First-principles data

Within DFT (PBEsol), Sn3Sb2 [#224] (+2% biaxial strain parallel to (001)) is found to have a volume of 35.2 Å³/atom.
Within DFT (PBE), Co4NbTi [#51] is found to have a density of states within about 0.4 eV of the Fermi level of 1.450 states/eV per atom, a spin polarisation near the Fermi level of -5.97 % and a largest spin moment on one atom of 0.222 μB.
Zr3SiO8 [#65] was studied in DFT (PBEsol), where its lowest optical phonon at the zone centre (negative if imaginary) equals -60.37 cm⁻¹, its mean electronic relative permittivity equals 4.979 and its long-wavelength refractive index (mean over directions) equals 2.231.
In the lab, CuInSe2 (I-42d) shows a volume of 24.26 Å³/atom (diffraction). Within PBE+D3, chalcopyrite CuInSe2 [I-42d] is found to have a volume of 24.7 Å³/atom.